{"formula": "1T-zirconium disulfide", "sg": "P-3m1, trigonal", "xc": "HSE06 hybrid DFT", "calculated band gap [eV]": 1.57, "lab value": "band gap 1.68 eV (n-type)"}
{"formula": "CsBaCuF5", "sg": "C2/c", "xc": "r2SCAN meta-GGA", "calculated band gap [eV]": 2.36}
{"formula": "Na2Li3(N3)5", "sg": "C2/m", "xc": "HSE06 hybrid DFT", "calculated band gap [eV]": 5.08}
{"formula": "Hf2 Ir3 Ni2 Os1", "sg": "Cmmm, orthorhombic", "xc": "r2SCAN meta-GGA", "calculated band gap [eV]": 0.00}
{"formula": "Cl1 Cs5 S2", "sg": "P21/c, monoclinic", "xc": "r²SCAN+rVV10", "calculated band gap [eV]": 2.52}
{"formula": "NaCoSi2O6", "sg": "C2/c", "xc": "HSE06 hybrid DFT", "calculated band gap [eV]": 4.03}
{"formula": "Be1 Lu1 O5 Ta1", "sg": "C2/c, monoclinic", "xc": "r²SCANh", "calculated band gap [eV]": 5.07}
{"formula": "F6 In1 K1 Rb2", "sg": "I4/m, tetragonal", "xc": "HSE06 hybrid DFT", "calculated band gap [eV]": 7.56}
{"formula": "Rb2O", "sg": "Pnma", "xc": "HSE06 hybrid DFT", "calculated band gap [eV]": 3.39}
{"formula": "Cd1 Te4 Zn3", "sg": "P-4m2, tetragonal", "xc": "HSE06 hybrid DFT", "calculated band gap [eV]": 1.96}
{"formula": "HfO2", "sg": "Pca21", "xc": "an optimally tuned hybrid with spin-orbit coupling", "calculated band gap [eV]": 6.68, "lab value": "HfO2 (phase not stated): band gap 6.07 eV"}
{"formula": "LiY2CuTe4", "sg": "P3m1", "xc": "DD-r²SCANH with spin-orbit coupling", "calculated band gap [eV]": 1.49}
{"formula": "N1 Nb1 O3 Sr2", "sg": "Cmc21, orthorhombic", "xc": "r²SCANh", "calculated band gap [eV]": 2.30}
{"formula": "N2 Rb1 Re1 S1", "sg": "Pbcm, orthorhombic", "xc": "r2SCAN meta-GGA", "calculated band gap [eV]": 2.24}
{"formula": "Ta4Co5As5", "sg": "I-4", "xc": "HSE06 hybrid DFT", "calculated band gap [eV]": 1.89}
{"formula": "LuCmO3", "sg": "Cm, monoclinic", "xc": "HSE06 hybrid DFT", "calculated band gap [eV]": 4.70}
{"formula": "Ge1 O6 Th1 Ti1", "sg": "P312, trigonal", "xc": "HSE06 hybrid DFT", "calculated band gap [eV]": 4.78}
{"formula": "BaIn2SiS6", "sg": "Cc", "xc": "HSE06 hybrid DFT", "calculated band gap [eV]": 3.36}
{"formula": "Fe2 S3 Se1", "sg": "Pc, monoclinic", "xc": "HSE06 hybrid DFT", "calculated band gap [eV]": 2.00}
{"formula": "Ba1 F1 Sb1", "sg": "Pnma, orthorhombic", "xc": "HSE06 hybrid DFT", "calculated band gap [eV]": 0.00}
{"formula": "Ag3 Rb1 Se2", "sg": "P-3m1, trigonal", "xc": "HSEsol", "calculated band gap [eV]": 2.45}
{"formula": "Li3NO4", "sg": "Pmn21", "xc": "HSE06 hybrid DFT", "calculated band gap [eV]": 7.68}
{"formula": "Ge1 Mn1 O4", "sg": "I41md, tetragonal", "xc": "GGA-PBEsol", "calculated band gap [eV]": 0.64}
{"formula": "Cl6 Fr1 Ta1", "sg": "R-3, rhombohedral", "xc": "HSEsol", "calculated band gap [eV]": 4.07}
{"formula": "As3 Ir1 Si3", "sg": "Cm, monoclinic", "xc": "HSE06 hybrid DFT", "calculated band gap [eV]": 1.54, "lab value": "band gap 1.2 eV (powder, diffuse reflectance)"}
{"formula": "B3 P5 W1", "sg": "P63mc, hexagonal", "xc": "r2SCAN meta-GGA", "calculated band gap [eV]": 0.00}
{"formula": "NpZrB4", "sg": "P6/mmm", "xc": "r2SCAN meta-GGA", "calculated band gap [eV]": 0.00}
{"formula": "F6 Fe1 Ru1", "sg": "P-1, triclinic", "xc": "PBE+U", "calculated band gap [eV]": 0.17}
{"formula": "Ga3 Lu3 O14 Si2 Zn1", "sg": "P321, trigonal", "xc": "HSE06 hybrid DFT", "calculated band gap [eV]": 4.77}
{"formula": "Ga3 N1 O3", "sg": "R-3m, rhombohedral", "xc": "r²SCANh", "calculated band gap [eV]": 3.34}
{"formula": "defect chalcopyrite cadmium thioaluminate", "xc": "DD-RSH-CAM with spin-orbit coupling", "calculated band gap [eV]": 4.71, "lab value": "band gap 4.2 eV (tetragonal, approximate)"}
{"formula": "Ag1 Lu1 Se2", "sg": "R-3m, rhombohedral", "xc": "HSE06 hybrid DFT", "calculated band gap [eV]": 2.13}